Calculated properties

Crystal & Space group & Case & Method & Remark & Result & experiment \\
\hline
wurtzite GaN with substitutional Ca on 12.5% of cations, charge-compensated by N vacancies on 4.17% of the N sublattice & - & fully relaxed, single Ga$_{42}$Ca$_6$N$_{46}$ SQS & PBEsol & not checked against measurements & lattice parameter a 3.256 Å; c lattice parameter 5.218 Å & - \\
zinc blende AlN co-doped with 25% Mg and 25% Hf on the cation sites & - & fully relaxed, single Al$_{24}$Mg$_{12}$Hf$_{12}$N$_{48}$ SQS & LDA & not checked against measurements & lattice parameter a 4.555 Å & - \\
Au$_5$Rb & P6/mmm, #191 & - & r2SCAN & - & lattice parameter a 5.865 Å; unit-cell parameter c 4.439 Å & a = 5.76, c = 4.448 Å (diffraction) \\
wurtzite GaN with Zn on 16.7% of the cation sites and Hf on 16.7% of the cation sites & - & stress-free, one quasi-random Ga32Zn8Hf8N48 cell & PBEsol & not checked against measurements & lattice parameter a 3.261 Å; c lattice parameter 5.220 Å & - \\
wurtzite Ga0.75Sc0.25N with Al on 25% of the cation sites & - & stress-free, one quasi-random Ga24Sc12Al12N48 cell & PBEsol & - & lattice parameter a 3.254 Å; c lattice parameter 5.132 Å & - \\
AlN (wurtzite), Lu content 8.33% of cation sites & - & (0001) thin film under -3% biaxial strain, one quasirandom Al$_{44}$Lu$_4$N$_{48}$ supercell & LDA & not checked against measurements & lattice parameter a 3.045 Å; c lattice parameter 5.083 Å & - \\
RP-type layered perovskite Sr$_2$ZrO$_4$ & - & (001) epilayer, biaxial strain +2%, SG P42/ncm, ideal R-P axes, a ≤ b & r²SCAN+rVV10 & not checked against measurements & lattice parameter a 4.223 Å; unit-cell edge length b 4.223 Å; unit cell parameter c 12.306 Å; V per formula unit 109.72 Å3; average cation–anion–cation bond angle between linked octahedra 170.0 deg & - \\
ZnO (wurtzite), Cd content 41.7% of cation sites & - & fully relaxed, single Zn$_{28}$Cd$_{20}$O$_{48}$ SQS & r2SCAN & not checked against measurements & lattice parameter a 3.391 Å; c lattice parameter 5.413 Å & - \\
Pca2₁ Hf$_{0.5}$Zr$_{0.5}$O$_2$ with Gd on 12.5% and Nb on 12.5% of the cation sites & - & fully relaxed, single Hf$_{12}$Zr$_{12}$Gd$_4$Nb$_4$O$_{64}$ SQS & PBEsol & not checked against measurements & lattice parameter a 5.266 Å; cell parameter b 5.065 Å; c lattice parameter 5.088 Å & - \\
rutile TiO2 with 2 In for Ti and 2 interstitial Li in 8 formula units & - & lowest arrangement found, stress-free, space group C2, the ideal rutile cell's axes a ≤ b & PBEsol & not checked against measurements & lattice parameter a 4.821 Å; unit-cell edge length b 4.864 Å; unit cell parameter c 2.995 Å; V per formula unit 35.04 Å3; maximum deviation of the cell angles from 90° 3.8 deg & - \\
Ni$_2$CaP$_2$ & I4/mmm, #139 & - & RPBE & - & lattice parameter a 3.9567 Å; unit-cell parameter c 9.4586 Å & a = 3.916, c = 9.363 Å \\
AuCd-type PtMo & - & - & PBEsol & - & lattice parameter a 4.454 Å; cell parameter along the b axis 2.7192 Å; unit-cell parameter c 4.9136 Å & a = 4.475, b = 2.729, c = 4.914 Å (on the paper's own axes) \\
wurtzite AlN alloyed with Ga and La at 16.7% and 16.7% of the cation sites, respectively & - & fully relaxed, single Al$_{32}$Ga$_8$La$_8$N$_{48}$ SQS & PBEsol & not checked against measurements & lattice parameter a 3.260 Å; c lattice parameter 5.212 Å & - \\
planar-constrained hexagonal h-Al$_{0.75}$Sc$_{0.25}$N with 8.33% of the cations replaced by B & - & fully relaxed, single Al$_{32}$Sc$_{12}$B$_4$N$_{48}$ SQS & r2SCAN & not checked against measurements & lattice parameter a 3.352 Å; c lattice parameter 4.356 Å & - \\
perovskite SrHfO3 with 1 Hf for Sr and 1 Sr vacancy in 8 formula units & - & lowest arrangement found, stress-free, space group Pmm2, pseudocubic axes a ≤ b ≤ c & LDA & not checked against measurements & lattice parameter a 3.975 Å; unit-cell edge length b 4.013 Å; unit cell parameter c 4.035 Å; V per formula unit 64.37 Å3; average cation–anion–cation bond angle between linked octahedra 152.5 deg & - \\
perovskite SrTiO3 with 2 Nd for Sr and 1 Sr vacancy in 4 formula units & - & lowest arrangement found, stress-free, space group Cm, pseudocubic axes a ≤ b ≤ c & r²SCAN+rVV10 & not checked against measurements & lattice parameter a 3.821 Å; unit-cell edge length b 3.867 Å; unit cell parameter c 3.873 Å; V per formula unit 57.24 Å3; average cation–anion–cation bond angle between linked octahedra 162.4 deg; maximum deviation of the cell angles from 90° 0.1 deg & - \\
rutile-phase TiO$_2$ with 4 substitutional Sn on the Ti sublattice per 8-formula-unit supercell & - & SG Cm, 1 SQS cell, unstressed, ideal-rutile axes a ≤ b & PBEsol & not checked against measurements & lattice parameter a 4.693 Å; unit-cell edge length b 4.693 Å; unit cell parameter c 3.078 Å; V per formula unit 33.90 Å3; maximum deviation of the cell angles from 90° 0.4 deg & - \\
cation-deficient wurtzite Al$_{0.75}$Sc$_{0.25}$N with 2.08% of cation sites vacant to compensate Si on 6.25% of cation sites & - & (0001) thin film under +3% biaxial strain, one quasirandom Al$_{32}$Sc$_{12}$Si$_3$N$_{48}$ supercell & PBEsol & not checked against measurements & lattice parameter a 3.315 Å; c lattice parameter 4.793 Å & - \\
wurtzite AlN with Zn on 16.7% of the cation sites and Zr on 16.7% of the cation sites & - & (0001) film at -1% biaxial strain, one quasi-random Al32Zn8Zr8N48 cell & r2SCAN & not checked against measurements & lattice parameter a 3.193 Å; c lattice parameter 5.117 Å & - \\
anatase TiO$_2$:Ge (2 Ge_Ti per 8 f.u.) & - & single SQS, zero stress, space group C2/m, ideal anatase axes with a ≤ b & PBEsol & not checked against measurements & lattice parameter a 3.737 Å; unit-cell edge length b 3.755 Å; unit cell parameter c 9.541 Å; V per formula unit 33.48 Å3; maximum deviation of the cell angles from 90° 0.2 deg & - \\
A15 Mo3Si & Pm-3n & - & r2SCAN & - & lattice parameter a 4.884 Å & a = 4.89 Å \\
Pca2₁ Hf$_{0.5}$Zr$_{0.5}$O$_2$ with 6.25% Sn on the cation sites & - & (001) thin film under 0% biaxial strain, one quasirandom Hf$_{15}$Zr$_{15}$Sn$_2$O$_{64}$ supercell & r²SCAN+rVV10 & not checked against measurements & lattice parameter a 5.255 Å; cell parameter b 5.036 Å; c lattice parameter 5.065 Å & - \\
w-AlN with mutually compensating cation and nitrogen vacancies (4.17% and 4.17% of the respective sublattices) & - & Al$_{46}$N$_{46}$ supercell, zero stress & LDA & - & lattice parameter a 3.109 Å; c lattice parameter 4.950 Å & - \\
wurtzite ZnO alloyed with Li and Al at 8.33% and 8.33% of the cation sites, respectively & - & fully relaxed, single Zn$_{40}$Li$_4$Al$_4$O$_{48}$ SQS & LDA & not checked against measurements & lattice parameter a 3.169 Å; c lattice parameter 5.100 Å & - \\